The (112) surface of YPd4AgHg (space group I-4m2) was studied in RPBE, where its RPBE ΔE<sub>ads</sub>(*O) equals 0.47 eV.
Li2SrGeS4 (space group I-42m) was studied in r2SCAN, where its G-modulus equals 26 GPa and its tensile modulus equals 64 GPa.
Within r2SCAN+rVV10, rhombohedral HfSnN<sub>2</sub> (space group R3m, rhombohedral) is found to have an E<sub>form</sub> of -0.85 eV per atom.
hexagonal iron monosilicide (space group P6/mmm, hexagonal) was studied in r2SCAN, where its computed band-gap energy equals 0.00 eV. As measured, FeSi (cubic, P213) has a band gap of 0.06 eV (approximate, below 100 K; gap closes at higher temperature).
cubic Li<sub>4</sub>Ir<sub>7</sub>As<sub>6</sub> (space group Im-3m, cubic) was studied in r2SCAN, where its volumetric mass density equals 11.84 g/cm^3, its ΔE vs. competing phases equals -26 meV per atom, its cohesive energy E<sub>c</sub> equals 4.83 eV per atom and its total DOS at the Fermi energy equals 0.28 per eV per atom.
Within r2SCAN+rVV10, Cs2GeSb2 (space group Ibam) is found to have a cell volume per atom of 43.3 Å³ per atom.
Within r2SCAN with independent particles and HSE06's gap, at 589 nm, Ag5CuV2O8 (space group P1) (gap: HSE06, wavelength: 589, thickness: 500) is found to have an index of refraction at λ = 589 nm (if hν is below the direct bandgap) of 2.68 and a birefringence at 589 nm (if below the direct band gap) of 0.216.
Within r2SCAN, AgCuCdInS4 (space group I-4) is found to have a G-modulus of 16 GPa and a tensile modulus of 45 GPa.
Within r2SCAN+rVV10, orthorhombic niobium pentoxide (001) (space group Pmmn, orthorhombic) (remark: about 1.7 eV less on a face of like energy) is found to have a semilocal ionization energy of 8.65 eV and a χ (semilocal DFT) of 6.02 eV. Experiment gives Nb2O5 (phase not stated) an ionisation energy of 7.79 eV and an electron affinity of 4.33 eV.
Within r2SCAN+U, monoclinic MnCr<sub>3</sub>O<sub>6</sub> (space group P2<sub>1</sub>, monoclinic) is found to have a cell volume per atom of 9.8 Å³ per atom.
Within r2SCAN, monoclinic Li<sub>2</sub>Sr<sub>3</sub>Mg<sub>2</sub>Al<sub>2</sub>N<sub>6</sub> (space group Cm, monoclinic) is found to have a cell volume per atom of 13.3 Å³ per atom.
rhombohedral Ag<sub>2</sub>CdSn<sub>3</sub>Se<sub>2</sub>S<sub>6</sub> (space group R-3m, rhombohedral) was studied in r2SCAN+rVV10, where its total magnetic moment per atom equals 0.00 μ_B/atom.
Within r2SCAN, trigonal NaTa<sub>3</sub>N<sub>4</sub> (space group P-3m1, trigonal) is found to have an E<sub>form</sub> of -1.06 eV per atom.
Within r2SCAN, tetragonal Sc<sub>5</sub>Si<sub>4</sub>N<sub>5</sub> (space group P4/mmm, tetragonal) is found to have a volumetric mass density of 3.83 g/cm^3, a ΔE vs. competing phases of 186 meV per atom, a cohesive energy E<sub>c</sub> of 5.85 eV per atom and a total DOS at the Fermi energy of 0.18 per eV per atom.
Within r2SCAN, LiBO2 (space group I-42d) is found to have a G-modulus of 121 GPa and a tensile modulus of 294 GPa.
K8Sc9Zr18O18N18 (space group Cm) was studied in r2SCAN, where its compression modulus equals 151 GPa.
Within r2SCAN+rVV10, tetragonal indium arsenide (space group P4<sub>2</sub>/mnm, tetragonal) is found to have a cell volume per atom of 29.6 Å³ per atom. In the lab, InAs (F-43m) shows a volume of 27.79 Å³/atom (diffraction).
Tl3SrHgTa3O14 (space group R-3m) was studied in DD-RSH-CAM with spin-orbit coupling, where its computed difference between the lowest direct and fundamental band gaps (E<sub>dir</sub> − E<sub>g</sub>) in DD-RSH-CAM equals 0.20 eV.
Ba3HfO4(O2) (space group P2/m) was studied in DD-RSH-CAM with spin-orbit coupling, where its computed band-gap energy equals 5.06 eV.
gadolinium aluminate perovskite was studied in r2SCAN, with HSE06's ε∞, where its static ε<sub>r</sub> equals 19.1. When it is measured, the static permittivity is 18 (perovskite, ceramic, at microwave frequency).
Within r2SCAN, orthorhombic Ba<sub>2</sub>Y(CO<sub>3</sub>)<sub>2</sub>F<sub>3</sub> (space group Pbcn, orthorhombic) is found to have an elongation of the Wulff shape of 1.2, a flatness of the crystal's equilibrium form of 1, an area fraction of the dominant facet family in the Wulff shape of 35 %, an area-weighted mean surface energy from the Wulff construction of 0.60 J m-2, a formation energy at a particle size of 5 nm of -2.981 eV per atom and a sphericity Ψ of the equilibrium particle shape of 0.93.
Within HSE06, monoclinic CdSnBr<sub>4</sub> (space group C2/m, monoclinic) is found to have a computed band-gap energy of 2.96 eV.
Within r2SCAN, monoclinic Zr<sub>15</sub>Ni<sub>16</sub>Sn<sub>14</sub>Sb<sub>2</sub> (space group Cm, monoclinic) is found to have a mean formation energy of a set of vacancies of 2.53 eV.
Within r2SCAN, the (010) surface of Cd(OH)2 (space group Cm) is found to have a γ<sub>surf</sub> of 0.56 J m-2.